Simulation summary

La$_{2}$YO$_{3}$ (P$\bar{3}$m1, No. 164), -1.2% biaxial strain in the (0001) plane / WC / D(E) averaged from about 0.2 eV below to about 0.2 eV above E$_{F}$ 0.477 states/eV per atom
ReFeB$_{2}$ (Amm2, No. 38) / HSEsol / D(E) averaged from about 0.2 eV below to about 0.2 eV above E$_{F}$ 0.328 states/eV per atom / spin polarization ratio near the Fermi energy -10.21 % / largest atomic spin magnetic moment 2.819 μ_B
MgTi$_{2}$Mo (P4/mmm, No. 123) / N12 / D(E) averaged from about 0.2 eV below to about 0.2 eV above E$_{F}$ 1.121 states/eV per atom / Fermi velocity averaged over the Fermi surface 2.482 10⁵ m/s / elastic constant C$_{11}$ 200.3 GPa / elastic constant C$_{12}$ 90.98 GPa / elastic constant C$_{13}$ 67.46 GPa / elastic constant C$_{33}$ 91.87 GPa
HfCuIn (P6$_{3}$/mmc, No. 194) / HISS / D(E) averaged from about 0.2 eV below to about 0.2 eV above E$_{F}$ 0.525 states/eV per atom
Ta$_{3}$Mo$_{3}$Pt$_{2}$ (R32, No. 155) / WC / D(E) averaged from about 0.2 eV below to about 0.2 eV above E$_{F}$ 1.035 states/eV per atom
YMgLa$_{2}$ (Fm$\bar{3}$m, No. 225), on the lattice of CaMgLa2 / DFT (PBEsol) / D(E) averaged from about 0.2 eV below to about 0.2 eV above E$_{F}$ 1.393 states/eV per atom / Fermi velocity averaged over the Fermi surface 2.919 10⁵ m/s / intraband plasma frequency ω$_{p}$ (isotropic average) 3.424 eV / ⟨ρλ⟩ (orientational average) 14.59 10⁻¹⁶ Ω m²
Ca$_{2}$N$_{2}$F (C2/c, No. 15), on the lattice of Ba2N2F / hybrid DFT (HSE06) / D(E) averaged from about 0.2 eV below to about 0.2 eV above E$_{F}$ 0.163 states/eV per atom
MgWPt$_{2}$ (P4/mmm, No. 123) / HISS / D(E) averaged from about 0.2 eV below to about 0.2 eV above E$_{F}$ 0.406 states/eV per atom
Zr$_{2}$Pd$_{2}$Ag$_{2}$InAl (P$\bar{4}$m2, No. 115) / DFT (LDA) / D(E) averaged from about 0.2 eV below to about 0.2 eV above E$_{F}$ 0.428 states/eV per atom
FeAl (Imma, No. 74) / DFT (r2SCAN) / D(E) averaged from about 0.2 eV below to about 0.2 eV above E$_{F}$ 0.551 states/eV per atom / Fermi velocity averaged over the Fermi surface 3.979 10⁵ m/s / spin polarization ratio near the Fermi energy -52.33 % / largest atomic spin magnetic moment 2.416 μ_B [expt.: FeAl (Pm-3m): ordered moment 0 μB (for Fe)]
ZrTiSi2 (Pmc21) / HISS / D(E) averaged from about 0.2 eV below to about 0.2 eV above E$_{F}$ 0.178 states/eV per atom
cubic perovskite BaMoO$_{3}$, +2.4% biaxial strain in the (001) plane / hybrid DFT (HSE06) / D(E) averaged from about 0.2 eV below to about 0.2 eV above E$_{F}$ 0.334 states/eV per atom / direction-averaged in-plane stress σ$_{ip}$ (positive for tension) 5.564 GPa
InSn (C2/m, No. 12) / TM / D(E) averaged from about 0.2 eV below to about 0.2 eV above E$_{F}$ 0.459 states/eV per atom / Fermi velocity averaged over the Fermi surface 13.56 10⁵ m/s
RbNaCdF$_{6}$ (P312, No. 149) / optPBE-vdW (remark: doubtful: a missing or small moment may come from starting with too little spin, or none) / D(E) averaged from about 0.2 eV below to about 0.2 eV above E$_{F}$ 1.248 states/eV per atom
NbIrCoAl (F$\bar{4}$3m, No. 216) / TPSS / D(E) averaged from about 0.2 eV below to about 0.2 eV above E$_{F}$ 0.269 states/eV per atom / Fermi velocity averaged over the Fermi surface 2.081 10⁵ m/s / spin polarization ratio near the Fermi energy 88.86 % / largest atomic spin magnetic moment 1.546 μ_B
TiPtCu$_{4}$ (F$\bar{4}$3m, No. 216) / hybrid DFT (HSE06) / D(E) averaged from about 0.2 eV below to about 0.2 eV above E$_{F}$ 0.246 states/eV per atom
YZrCu$_{2}$Ga$_{2}$ (P$\bar{6}$m2, No. 187) / r2SCAN+D3(BJ)+SOC / D(E) averaged from about 0.2 eV below to about 0.2 eV above E$_{F}$ 0.749 states/eV per atom
InHAt$_{2}$ (P6$_{3}$/mmc, No. 194) / MGGAC / D(E) averaged from about 0.2 eV below to about 0.2 eV above E$_{F}$ 0.638 states/eV per atom
L12 TiIr$_{3}$ (Pm$\bar{3}$m, No. 221) / r2SCAN-L / D(E) averaged from about 0.2 eV below to about 0.2 eV above E$_{F}$ 0.725 states/eV per atom / Fermi velocity averaged over the Fermi surface 4.568 10⁵ m/s
ZrTiW2N2 (Amm2) / DFT (PBEsol) / D(E) averaged from about 0.2 eV below to about 0.2 eV above E$_{F}$ 0.665 states/eV per atom / intraband plasma frequency ω$_{p}$ (isotropic average) 4.154 eV / ⟨ρλ⟩ (orientational average) 11.33 10⁻¹⁶ Ω m²
NiCo2Pd (P4mm) / HLE17 / D(E) averaged from about 0.2 eV below to about 0.2 eV above E$_{F}$ 0.910 states/eV per atom / Fermi velocity averaged over the Fermi surface 3.319 10⁵ m/s / spin polarization ratio near the Fermi energy -72.95 % / largest atomic spin magnetic moment 1.837 μ_B
CoFI (P2$_{1}$/m, No. 11) / rVV10 / D(E) averaged from about 0.2 eV below to about 0.2 eV above E$_{F}$ 0.401 states/eV per atom / spin polarization ratio near the Fermi energy -66.28 % / shear modulus (VRH average) 14.13 GPa / Hill Young's modulus E$_{H}$ 35.49 GPa / largest atomic spin magnetic moment 2.394 μ_B / Poisson's ratio (Voigt–Reuss–Hill average) 0.256
MgScCuZn (F$\bar{4}$3m, No. 216) / SCAN / D(E) averaged from about 0.2 eV below to about 0.2 eV above E$_{F}$ 0.504 states/eV per atom / Fermi velocity averaged over the Fermi surface 5.791 10⁵ m/s
CrPd$_{4}$ (I4/m, No. 87) / PBEsol+SOC (remark: not the ground state) / D(E) averaged from about 0.2 eV below to about 0.2 eV above E$_{F}$ 1.350 states/eV per atom / largest atomic spin magnetic moment 2.974 μ_B / maximum absolute site-resolved orbital moment m$_{orb}$ 0.040 μ_B
Nb$_{4}$CN$_{2}$ (I$\bar{4}$m2, No. 119) / DFT (PBEsol) / D(E) averaged from about 0.2 eV below to about 0.2 eV above E$_{F}$ 0.468 states/eV per atom / shear modulus (VRH average) 158.2 GPa / Hill Young's modulus E$_{H}$ 401.6 GPa / elastic constant C$_{11}$ 647.0 GPa / elastic constant C$_{12}$ 105.2 GPa / elastic constant C$_{13}$ 135.0 GPa
AgAuSn (F$\bar{4}$3m, No. 216) / revTPSS / D(E) averaged from about 0.2 eV below to about 0.2 eV above E$_{F}$ 0.365 states/eV per atom / Fermi velocity averaged over the Fermi surface 11.34 10⁵ m/s
Zr$_{3}$CuZn$_{2}$ (P4/mmm, No. 123) / WC / D(E) averaged from about 0.2 eV below to about 0.2 eV above E$_{F}$ 0.803 states/eV per atom
Ta$_{5}$Ni$_{2}$ (I4/mmm, No. 139), on the lattice of Ta5Pd2 / DFT (PBEsol) / D(E) averaged from about 0.2 eV below to about 0.2 eV above E$_{F}$ 1.006 states/eV per atom
Y4BNS2 (No. 10) / HISS / D(E) averaged from about 0.2 eV below to about 0.2 eV above E$_{F}$ 0.139 states/eV per atom
BaPdSiGe2 (No. 107) / MS0 / D(E) averaged from about 0.2 eV below to about 0.2 eV above E$_{F}$ 0.369 states/eV per atom
TiNbV$_{4}$ (F$\bar{4}$3m, No. 216), on the lattice of TiNbCr4 / DFT (LDA) / D(E) averaged from about 0.2 eV below to about 0.2 eV above E$_{F}$ 1.490 states/eV per atom
Ta2B (R3m) / DFT (LDA) / D(E) averaged from about 0.2 eV below to about 0.2 eV above E$_{F}$ 0.638 states/eV per atom